- InVO4 [Cmcm]: r2SCAN longest distance from V to its first shell of neighbours 1.773 Å
- As₂BeNa₄ [R3̄m, #166]: PBEsol (remark: doubtful) static dielectric constant 10.1
- Au₂LiNaPb₂Te₄ [P2, #3], uniaxial strain ∥ [100]: -3%, transverse dimensions constant: PET-OMat-S (machine-learned potential) energy relative to the unstrained cell 3.750 meV/atom, uniaxial stress, positive in tension -1.279 GPa
- STi₂ [P6₃/mmc, #194], keeping the Hf₂S lattice: PBEsol density of states within about 0.2 eV of the Fermi level 0.951 states/eV per atom
- S₂Se₂TeZn₅ [Imm2, #44]: Stillinger-Weber (force field) (remark: without LO-TO splitting) highest zone-center phonon frequency 433 cm-1
- Bi₃Cs₃SSe₃Te₂ [Cm, #8]: PBEsol+D3 (remark: doubtful: it includes the strain energy of another functional's geometry) formation energy -0.74 eV/atom
- VPt3 [Pm-3m], -1% uniaxial strain along [111]: MEAM (force field) lowest optical phonon at the zone centre (negative if imaginary) 126.1 cm⁻¹
- dizinc stannate (Zn₂SnO₄) [I4̄2m, #121]: PET-OMat-S (machine-learned potential) (remark: without LO-TO splitting) highest zone-center phonon frequency 631 cm-1; vs measured: Zn2SnO4 (inverse spinel, Fd-3m): highest zone-centre phonon = 667 cm⁻¹ (ceramic, 300 K, Raman spectroscopy)
- AgKPRb [P2₁/m, #11]: r²SCAN+rVV10 formation energy -0.42 eV/atom
- Cs₂MoO₂S₂ [C2/c, #15], (001) biaxial strain, ε = -3.6%: B1WC computed smallest direct gap 3.403 eV
- Se₈Si₂TaY [I4̄m2, #119]: r2SCAN (remark: without LO-TO splitting) highest zone-center phonon frequency 492 cm-1
- boron nitride (BN) [P6̄m2, #187]: rVV10 lowest optical phonon at the zone centre (negative if imaginary) 47.03 cm⁻¹
- K₂S₄SnSr [I4̄2m, #121]: GW (G0W0 from LDA) computed smallest direct gap 3.880 eV
- Co₂CrGa [I4/mmm, #139]: r2SCAN net magnetic moment 0.78 μB/atom; vs measured: Co2CrGa (Fm-3m): saturation moment per atom = 0.7525 μB
- Al₃AsP₂ [P3m1, #156], (0001) biaxial strain, ε = +0.75%: PBEsol volume 21.5 Å³/atom
- AgAl₂CuO₄ [P6̄m2, #187], (0001) biaxial strain, ε = -3.6%: PBEsol lowest optical phonon at the zone centre (negative if imaginary) 62.65 cm⁻¹, mean electronic relative permittivity 6.092, long-wavelength refractive index (mean over directions) 2.468, birefringence (extraordinary less ordinary index) -0.266
- AsHf₂SiTe₂ [P4̄m2, #115]: r²SCAN+D3(BJ) lattice constant a 3.702 Å, lattice constant c 9.943 Å, density 8.714 g/cm³, mean distance to the nearest neighbour 2.776 Å, mean distance from As to its 8 nearest neighbours 2.686 Å
- Cd₂S₃SeZn₂ [Cmm2, #35]: revTPSS (remark: doubtful: it includes the strain energy of another functional's geometry) formation energy -0.61 eV/atom
- ZnIn2ZrN4 [I-4]: PBEsol formation energy -0.42 eV/atom
- B₃PSb₂ [P3m1, #156]: PBEsol formation energy 0.23 eV/atom
- Cd₅S₄Te₂Zn [P1, #1]: r2SCAN lowest optical phonon at the zone centre (negative if imaginary) 36.82 cm⁻¹
- V3Ge2Sn [P3m1]: optB88-vdW (remark: doubtful: it includes the strain energy of another functional's geometry) formation energy 0.39 eV/atom
- BaIn₂Se₃Te [C2, #5], (100) biaxial strain, ε = -1%: HSE06 computed band gap 2.48 eV
- ZrPd3 [Pm-3m], on the lattice of TiPd3: HSE06 lowest optical phonon at the zone centre (negative if imaginary) 159.8 cm⁻¹
- GaIrMgTi [F4̄3m, #216], uniaxial strain ε = -1% along [111]: HSE06 lattice constant a 6.178 Å, density 9.413 g/cm³, mean distance to the nearest neighbour 2.649 Å, shortest distance from Ti to its first shell of neighbours 2.643 Å, longest distance from Ti to its first shell of neighbours 2.686 Å, mean transverse strain 0.208 %
- Sr2Cu2CdO2Se2 [I4/mmm]: HSE06 elastic Debye temperature 296.2 K
- Na2AlGaS4 [I-4]: HSE06 computed smallest direct gap 4.281 eV
- F₆H₃KNa₂ [C2/m, #12]: r2SCAN mean electron effective mass 0.63 m_e
- CdH₆IrNa [F4̄3m, #216]: N12 lowest optical phonon at the zone centre (negative if imaginary) 71.24 cm⁻¹
- chalcopyrite cadmium germanium diarsenide: PBEsol+D3(BJ) volume 24.4 Å³/atom
- Se₂SnSr [R3̄m, #166]: r2SCAN mean electron effective mass 0.24 m_e
- AlIrMgTi [F4̄3m, #216], (001) biaxial strain, ε = +2.4%: HSE06 computed band gap 1.51 eV